Computed values

Calculations on the (100) face of Ba4PI5 (#12) (10.1 Å film) with HSE12s yield a theoretical E_g (direct) of 2.493 eV.

With r2SCAN-L, we obtain for diarsenic trioxide (As2O3) (#4) a theoretical E_g (direct) of 3.753 eV. Measurements on As2O3 (monoclinic, P21/c) find a band gap of 4.0 eV.

Calculations on NaCdSbS3 (#15) with PBEsol+D3(BJ) yield a theoretical E_g (direct) of 2.003 eV.

With HSE, we obtain for the (110) face of gallium orthovanadate (GaVO4) (#63) (9.2 Å film) a theoretical E_g (direct) of 1.822 eV.

With LDA, we obtain for the (010) face of KCNS (#57) (13.1 Å film) a theoretical E_g (direct) of 4.052 eV.

Calculations on the (101) face of AuAlS2 (#84) (16.7 Å film) with r²SCAN yield a theoretical E_g (direct) of 2.924 eV.

With r²SCAN, we obtain for Sr3NBi (P63/mmc) a theoretical E_g (direct) of 0.752 eV. As measured, Sr3NBi (Pm-3m) has an optical gap of 0.89 eV (at an unstated temperature, by diffuse reflectance, on a powder).

Calculations on MgCd2S2Se (#44) with GGA-PBEsol yield a theoretical E_g (direct) of 1.362 eV.

Calculations on the (11-20) face of ordered Cd0.75Hg0.25S0.5Se0.5 (#160) (8.4 Å film) with HSE yield a theoretical E_g (direct) of 2.100 eV.

With HSE, we obtain for barium trisulfide (BaS3) (#41) a theoretical E_g (direct) of 2.193 eV. As measured, BaS3 (P-421m) has an optical gap of 2.6 eV (give or take 0.1, at room temperature, from a Tauc plot of transmittance, on a polycrystalline film).

Calculations on the (11-20) face of Li2TeF6 (#162) (10.1 Å film) with HSE yield a theoretical E_g (direct) of 6.125 eV.

With HSEsol, we obtain for the (001) surface of AgBS2 (C2/c) (4.6 Å film) a theoretical E_g (direct) of 3.305 eV.